With r2SCAN meta-GGA, we obtain for HgO3Pb (R32, no. 155) ((0001)-plane biaxial strain: +1%) (remark: doubtful) an electronic density of states near the Fermi level (within about 0.2 eV) of 0.091 states/eV per atom. When unstrained PbTiO3 (P4mm) is measured, the volume is 12.68 Å³/atom (298 K, diffraction). Calculations on tetragonal PbTiO3 (P4mm) (-1.5% uniaxial strain along [110]) with PET-OMat-S+D3(BJ) (machine-learned potential) (remark: doubtful: it relaxed to a cell whose proportions differ from the given one's by over 8%) yield an average volume per atom of 13 A^3/atom. With DFT (PBEsol), we obtain for Cl4I4SbV (Pmmm, no. 47) a calculated bandgap of 0.0 eV. With PBE0@PBE, we obtain for a two-dimensional (2D) nanosheet of Al4SSeTe2 a calculated bandgap of 2.6 eV. Calculations on fluorite-type CoSi2 (Fm-3m, no. 225) ((001)-plane biaxial strain: +2%) with DFT-LDA yield a minimum optical phonon frequency ω_min at the Γ point (imaginary modes negative) of 318.2 1/cm. Calculations on L10 AuAg (P4/mmm) (-1.5% uniaxial strain along [100]) with SCAN yield an electronic density of states near the Fermi level (within about 0.2 eV) of 0.272 states/eV per atom and a Fermi velocity averaged over the Fermi surface of 12.87 10⁵ m/s. Calculations on AlLa2O6Y (R-3, no. 148) with DFT-LDA yield a B_0 of 169 GPa. In experiments on unstrained B4LaO12Sc3 (Cc), the volume is 11.10 Å³/atom (diffraction). With DFT (PBEsol), we obtain for trigonal B4LaO12Sc3 (-3% [1-100] uniaxial strain) an average volume per atom of 11 A^3/atom. Calculations on BCoFe (Ima2, no. 46) with DFT-LDA yield an electronic density of states near the Fermi level (within about 0.2 eV) of 0.840 states/eV per atom, a degree of spin polarisation around E_F of -31.36 % and a largest atomic spin magnetic moment of 1.899 μB. Calculations on CuInO2 (R-3m, no. 166) (constrained to the CuRhO2 lattice) with r2SCAN meta-GGA yield a calculated bandgap of 1.2 eV. With DFT (PBE), we obtain for Co3S2Sn2 (R-3m, no. 166) ((0001)-plane biaxial strain: +1%) an ε_zz (z normal to the (0001) plane) of -0.580 %. With DFT (PBE), we obtain for a sheet of WMo2S6 (+1.2% biaxial strain in its plane) a mean nearest-neighbour (NN) spacing of 2.422 Å, an out-of-plane distance between the outermost atoms of 3.105 Å, a shortest S–neighbor distance in the first coordination shell of 2.421 Å and a longest S–neighbour distance in the first coordination sphere of 2.424 Å. Calculations on BaCuO4Pb (I4mm, no. 107) with DFT (PBEsol) yield a formation energy of -1.3 eV per atom. With GW (G₀W₀@PBE), we obtain for Ga5AlN6 (P3m1) (+1.2% biaxial strain in the (0001) plane) a calculated minimum direct band gap of 3.219 eV. Calculations on ReSSe (P6_3mc, no. 186) with PBE+D3(BJ) yield an electronic density of states near the Fermi level (within about 0.2 eV) of 0.714 states/eV per atom. Calculations on Pb2AsTaO6 (Amm2) (on the lattice of Pb2SbTaO6) with DFT (PBEsol) yield a directional harmonic mean hole mass ⟨1/m_h*⟩⁻¹ of 0.533 m_0. With PET-OMat-S+D3(BJ) (machine-learned potential), we obtain for anatase TiO2 (I41/amd) (+1% uniaxial strain along [110]) a minimum optical phonon frequency ω_min at the Γ point (imaginary modes negative) of 106.8 1/cm. Calculations on Al2LaO6Y (R32, no. 155) with DFT (PBEsol) (remark: without LO-TO splitting) yield a highest Γ-point phonon frequency of 755 1/cm. With rSCAN, we obtain for Si4Ti3Zr (Pm, no. 6) (applied [001]–[010] shear of +0.75%) an electronic density of states near the Fermi level (within about 0.2 eV) of 0.285 states/eV per atom. Calculations on CoSiTi (Pnma, no. 62) (+1.5% [010] uniaxial strain) with PET-MAD-S 1.6 (machine-learned potential) yield an average volume per atom of 13 A^3/atom. With DFT (PBEsol), we obtain for Ge5N8Si (F-43m, no. 216) ((111)-plane biaxial strain: +1%) a calculated minimum direct band gap of 1.684 eV. Calculations on Ba2HfO6Zr (P4/mmm, no. 123) (+1.5% [001] uniaxial strain) with DFT (PBE) yield an average volume per atom of 15 A^3/atom. Calculations on a two-dimensional (2D) nanosheet of Cl2Hg with DFT-LDA yield a CBM depth below vacuum of 4.7 eV. Calculations on SSeZn2 (P-4m2, no. 115) with DFT (PBE) yield a calculated bandgap of 1.5 eV.